Task: estimate the DFT-PBEsol result for Ta4Fe3 (space group P6/mmm).
Answer: calculated electronic band gap 0.00 eV

Q: What does r2SCAN+rVV10 give for SnS2 (space group P21/c)?
A: The crystal density is 3.409 g/cc, the average nearest-neighbor distance is 2.404 Å, the lattice parameter a is 7.192 Å, the unit cell dimension b is 17.32 Å, the lattice parameter c is 11.44 Å and the interaxial angle β in the conventional cell is 91.61 degrees.
As measured, SnS2 (P-3m1) has a density of 4.5 g/cm³ (288 to 298 K).

Q: What does r2SCAN+D3(BJ) give for C6H8O2 (space group C2/c, no. 15) (at 4 GPa)?
A: The lattice parameter a is 18.97 Å, the unit cell dimension b is 3.478 Å, the lattice parameter c is 14.36 Å, the crystal density is 1.597 g/cc, the average nearest-neighbor distance is 1.096 Å and the minimum first-shell coordination distance d_min of H is 1.021 Å.
In experiments on C6H8O2 (C2/c), a = 20.01, b = 4.02, c = 15.82 Å (X-ray rotation and precession photographs, on the paper's own axes).

Task: estimate the DFT-PBEsol result for Cs2HfF4Br2 (space group C2/m, no. 12) (+2% biaxial strain in the (001) plane).
Answer: strain energy E_s 1.230 meV/atom and mean in-plane stress σ_∥ (positive = tensile) 0.444 GPa

Q: What does DFT-PBEsol give for BaZn2Bi2 (space group P-3m1, no. 164)?
A: The crystal density is 7.561 g/cc, the average nearest-neighbor distance is 2.927 Å, the lattice parameter a is 4.672 Å, the lattice parameter c is 7.969 Å and the average of the 6 shortest interatomic distances from the Ba site is 3.490 Å.

Q: What does r2SCAN+rVV10 give for MgNiGe2 (space group Cmcm, no. 63)?
A: The E_form is -0.16 eV per atom.

Task: estimate the DFT-PBEsol result for V3GaN (space group Cmcm, no. 63).
Answer: cell volume per atom 11.6 Å³/atom

Q: What does DFT-r2SCAN give for Cu6Sn (space group R-3m, no. 166)?
A: The cell volume per atom is 13.0 Å³/atom.

Q: What does DFT-r2SCAN give for ordered Cd0.6Zn0.4Se0.4Te0.6 (space group Imm2, no. 44)?
A: The cell volume per atom is 29.8 Å³/atom.

Q: What does SevenNet-l3i5 (machine-learned potential) give for ordered Sc0.25In0.5Ga0.25N (space group Cmmm, no. 65)?
A: The cell volume per atom is 11.9 Å³/atom.

Q: What does SevenNet-0 (machine-learned potential) give for ordered AuNbSe0.5S2.5 (space group Cm, no. 8)?
A: The softest optical mode frequency at q = 0 (negative if unstable) is -37.88 cm⁻¹.

Task: estimate the PET-OMat-S (machine-learned potential) result for Cd2PbSiP4 (space group I-42m, no. 121).
Answer: E_form -0.05 eV per atom

Task: estimate the DFT-PBEsol result for KBiZr2O6 (space group R3, no. 146).
Answer: cell volume per atom 14.1 Å³/atom

Q: What does DFT-PBEsol give for Ba3Zn2Ge2 (space group Immm, no. 71)?
A: The cell volume per atom is 29.6 Å³/atom.

Task: estimate the DFT-r2SCAN result for ordered Hf0.5Ti0.5Si2 (space group F222, no. 22) (-1.2% biaxial strain in the (001) plane) (remark: doubtful).
Answer: strain energy E_s 4.686 meV/atom

Q: What does DFT-PBEsol give for SrAuP (space group P63/mmc, no. 194)?
A: The elastic stiffness constant C44 is 34.58 GPa, the Poisson's ratio (Voigt–Reuss–Hill average) is 0.252, the longitudinal sound speed in the polycrystalline material is 4.101 km/s, the aggregate shear-wave velocity V_S is 2.363 km/s and the Debye characteristic temperature from elastic data is 276.7 K.

Task: estimate the HLE17 result for cesium orthovanadate (Cs3VO4) (space group Imm2, no. 44) (remark: doubtful).
Answer: hole effective mass m_h* harmonically averaged over directions 6.334 mₑ

Task: estimate the DFT-PBEsol result for TiCo4Ge3 (space group I4/mmm, no. 139) (+1.2% biaxial strain in the (001) plane).
Answer: cell volume per atom 12.0 Å³/atom

Task: estimate the MACE-MPA-0 (machine-learned potential) result for CaCoS2O8 (space group C2/m, no. 12) (+1% uniaxial strain along [100], other dimensions held).
Answer: strain energy E_s 0.382 meV/atom and uniaxial tensile stress (negative in compression) 0.939 GPa

Task: estimate the PET-OMAD-S (machine-learned potential) result for CdZn2BiSb (space group P-3m1, no. 164) (-1% biaxial strain in the (0001) plane).
Answer: strain energy E_s 1.116 meV/atom and mean in-plane stress σ_∥ (positive = tensile) -0.715 GPa

Q: What does WC give for Sn4Pb (space group P-3m1, no. 164)?
A: The E_form is 0.01 eV per atom.

Q: What does DFT-HSE06 give for Zr3VMoC5 (space group Cm, no. 8)?
A: The calculated electronic band gap is 0.00 eV.

Task: estimate the DFT-r2SCAN result for Ni2AgCu5 (space group C2/m) (+3% uniaxial strain along [001]).
Answer: largest Cu–ligand distance in the first coordination shell 2.672 Å and mean transverse strain ε_trans -0.924 %

Task: estimate the r2SCAN+SOC result for Ba4Pt2AuZn (space group P-6m2, no. 187) (+1.6% biaxial strain in the (11-20) plane).
Answer: density of states within about 0.2 eV of the Fermi energy 0.704 states/eV per atom